Computed values

* cubic SrF2: SevenNet-0 (machine-learned potential) (remark: without LO-TO splitting) top optical phonon 273 cm⁻¹ [observed: highest zone-centre phonon = 383 cm⁻¹ (fluorite, 300 K)]
* BaCaNb2O6 (Fm-3m, no. 225): MACE-MPA-0 (machine-learned potential) (remark: without LO-TO splitting) top optical phonon 681 cm⁻¹
* CsRbH2 (P4/mmm, no. 123): PET-OMAD-S (machine-learned potential) (remark: without LO-TO splitting) top optical phonon 641 cm⁻¹
* calcite-type ZnCO3: LDA (remark: without LO-TO splitting) top optical phonon 1433 cm⁻¹ [observed: highest zone-centre phonon = 1408 cm⁻¹ (powder, Raman)]
* NiAs-type AlP (P6_3/mmc, no. 194), ε_biax = -0.5% in the (0001) plane: PET-OMat-S (machine-learned potential) (remark: without LO-TO splitting) top optical phonon 392 cm⁻¹
* hcp Ni (P63/mmc): LDA (remark: without LO-TO splitting) top optical phonon 319 cm⁻¹
* zinc-blende CdS, ε_[001] = -2%, uniaxial: PBEsol (remark: without LO-TO splitting) top optical phonon 238 cm⁻¹ [observed: CdS (F-43m): highest zone-centre phonon = 246 cm⁻¹ (film, 4.1 nm, 100 K, in situ resonant Raman)]
* ScAuGa (P6_3mc, no. 186): PET-MAD-S 1.6 (machine-learned potential) (remark: without LO-TO splitting) top optical phonon 236 cm⁻¹
* Al2PAs (R3m, no. 160), ε_biax = -1.2% in the (0001) plane: PET-MAD-S 1.6 (machine-learned potential) (remark: without LO-TO splitting) top optical phonon 420 cm⁻¹
* In3AlSbAs3 (P3m1, no. 156): PBEsol (remark: without LO-TO splitting) top optical phonon 298 cm⁻¹
* cubic CsPbBr3 (Pm-3m, no. 221): PET-OMAD-S (machine-learned potential) (remark: without LO-TO splitting) top optical phonon 97 cm⁻¹
* Ga3PSb2 (Imm2): SevenNet-l3i5 (machine-learned potential) (remark: without LO-TO splitting) top optical phonon 311 cm⁻¹
* Nb3WC2 (Cm): PET-OMat-S (machine-learned potential) (remark: without LO-TO splitting) top optical phonon 657 cm⁻¹
* CaFCl (P6_3/mmc, no. 194): PBE (remark: without LO-TO splitting) top optical phonon 322 cm⁻¹
* zinc-blende BP (F-43m, no. 216), ε_[111] = -1.5%, uniaxial: PBE (remark: without LO-TO splitting) top optical phonon 821 cm⁻¹ [observed: unstrained BP (zinc blende, F-43m): highest zone-centre phonon = 794 cm⁻¹ (300 K, Raman scattering)]
* Ag2CuAl (P4/mmm, no. 123), pressurized to 8 GPa: MACE-MPA-0 (machine-learned potential) (remark: without LO-TO splitting) top optical phonon 276 cm⁻¹
* SrZn2P2 (P-3m1, no. 164): PET-MAD-S 1.6 (machine-learned potential) (remark: without LO-TO splitting) top optical phonon 299 cm⁻¹ [observed: SrZn2P2 (P-3m1): highest zone-centre phonon = 313 cm⁻¹ (film, Raman)]
* HgZnSTe (P3m1, no. 156): PET-OMat-S (machine-learned potential) (remark: without LO-TO splitting) top optical phonon 287 cm⁻¹
* Lu2GaAlO6 (R3): PBE (remark: without LO-TO splitting) top optical phonon 660 cm⁻¹
* Li3Au (Fm-3m): LDA (remark: without LO-TO splitting) top optical phonon 420 cm⁻¹
* GeBi2Te4 (R-3m, no. 166), ε_biax = -2% in the (0001) plane: rVV10 (remark: without LO-TO splitting) top optical phonon 146 cm⁻¹ [observed: unstrained GeBi2Te4 (R-3m): highest zone-centre phonon = 159.8 cm⁻¹ (single crystal, 4 K, Raman scattering)]
* Ag3In (P-3m1), -1.2% biaxial strain in the (0001) plane: PBEsol (remark: without LO-TO splitting) top optical phonon 169 cm⁻¹
* Sr2ZrNbO6 (P4/mmm): SevenNet-l3i5 (machine-learned potential) (remark: without LO-TO splitting) top optical phonon 736 cm⁻¹
* BN (P-6m2, no. 187), ε_biax = +2% in the (0001) plane: GFN1-xTB (tight binding) (remark: without LO-TO splitting) top optical phonon 1140 cm⁻¹ [observed: unstrained BN (hexagonal, P63/mmc): highest zone-centre phonon = 1370 cm⁻¹ (Lorentz oscillator parameters from literature infrared data)]
* RuCuAl4 (P4/nmm, no. 129), ε_biax = +2% in the (001) plane: PET-OMat-S (machine-learned potential) (remark: without LO-TO splitting) top optical phonon 322 cm⁻¹
* VNbC2 (P-6m2): PBE (remark: without LO-TO splitting) top optical phonon 743 cm⁻¹
* CrNbN2 (R-3m): PET-OMat-S (machine-learned potential) (remark: without LO-TO splitting) top optical phonon 602 cm⁻¹
* CuPt-ordered InGaP2 (R3m), +1.5% biaxial strain in the (0001) plane, other dimensions held: GFN1-xTB (tight binding) (remark: without LO-TO splitting) top optical phonon 330 cm⁻¹ [observed: unstrained InGaP2 (alloy, F-43m): highest zone-centre phonon = 372 cm⁻¹ (infrared transmission)]
* MoCoAl10 (R-3, no. 148): MACE-MPA-0 (machine-learned potential) (remark: without LO-TO splitting) top optical phonon 331 cm⁻¹
* TiMoCu2 (P4mm, no. 99): EAM (force field) (remark: doubtful: it relaxed to a cell whose proportions differ from the given one's by over 8%; without LO-TO splitting) top optical phonon 245 cm⁻¹
* EuGe2-type BaSi2: PET-OMat-S (machine-learned potential) (remark: without LO-TO splitting) top optical phonon 388 cm⁻¹ [observed: BaSi2 (orthorhombic, Pnma): highest zone-centre phonon = 486 cm⁻¹ (film, Raman microscopy)]
* Ga4Sb3Bi (P-4m2): PBE+D4 (remark: without LO-TO splitting) top optical phonon 251 cm⁻¹